DFT results

According to PBEsol, SrZn2AlSi in Imm2 has a resistivity at 300 K of 13 μΩ cm.
Measurements on PtCu3 (Fm-3m) find a resistivity of 1.8 μΩ cm (298 K, disordered, phonon part only). According to r2SCAN, PtCu3 in Cmmm has a resistivity at 300 K of 3 μΩ cm.
Measurements on unstrained Au (Fm-3m) find a resistivity of 2.4 μΩ cm (bulk value). At the r2SCAN level, Au (uniaxial strain ε = +0.75% along [111]) (remark: doubtful: the cell may not be fully relaxed) shows a resistivity at 300 K of 3 μΩ cm.
According to PBEsol, Ag3PdCu2Sn2 in Amm2 has a resistivity at 300 K of 15 μΩ cm.
At the r2SCAN level, YPdZn in Cmcm shows a resistivity at 300 K of 19 μΩ cm.
Experimentally, unstrained OsO2 (P42/mnm) has a resistivity of 60 μΩ cm (single crystal, 300 K, approximate). At the PBEsol level, OsO2 in P42/mnm (+3.6% shear strain between [110] and [001]) shows a resistivity at 300 K of 32 μΩ cm.
As measured, TiB2 (P6/mmm) has a resistivity of 6.4 μΩ cm (single crystal, 298 K). At the r2SCAN level, hexagonal TiB2 (remark: doubtful: two programs disagree under PBEsol) shows a resistivity at 300 K of 7 μΩ cm.
According to r2SCAN, PtPd2Ga in Fmmm has a resistivity at 300 K of 24 μΩ cm.
According to r2SCAN, YZn2AlSi in Imm2 has a resistivity at 300 K of 35 μΩ cm.
According to r2SCAN, Y2PdGe in Amm2 has a resistivity at 300 K of 42 μΩ cm.
At the PBEsol level, TaNbTiN3 in Amm2 (lattice parameters set to TaNbVN3 values) shows a resistivity at 300 K of 23 μΩ cm.
Measurements on unstrained PdTe (NiAs-type hexagonal, P63/mmc) find a resistivity of 61.7 μΩ cm (single crystal, 300 K, four-probe resistivity). At the PBEsol level, kotulskite (PdTe) in P63/mmc (biaxially strained by +1.2% in the (10-10) plane) shows a resistivity at 300 K of 25 μΩ cm.
At the PBEsol level, BaCu2BP in I4mm (on the lattice of BaIr2BP) shows a resistivity at 300 K of 59 μΩ cm.
As measured, unstrained CoSi2 (Fm-3m) has a resistivity of 15 μΩ cm (single crystal, 298 K, high residual resistivity from defects). At the PBEsol level, fluorite-type CoSi2 in Fm-3m (biaxially strained by +3% in the (110) plane) shows a resistivity at 300 K of 13 μΩ cm.
At the PBEsol level, Sc3GeTe2 in P-3m1 shows a resistivity at 300 K of 30 μΩ cm.
According to PBEsol, HfTiMoZn in F-43m has a resistivity at 300 K of 44 μΩ cm.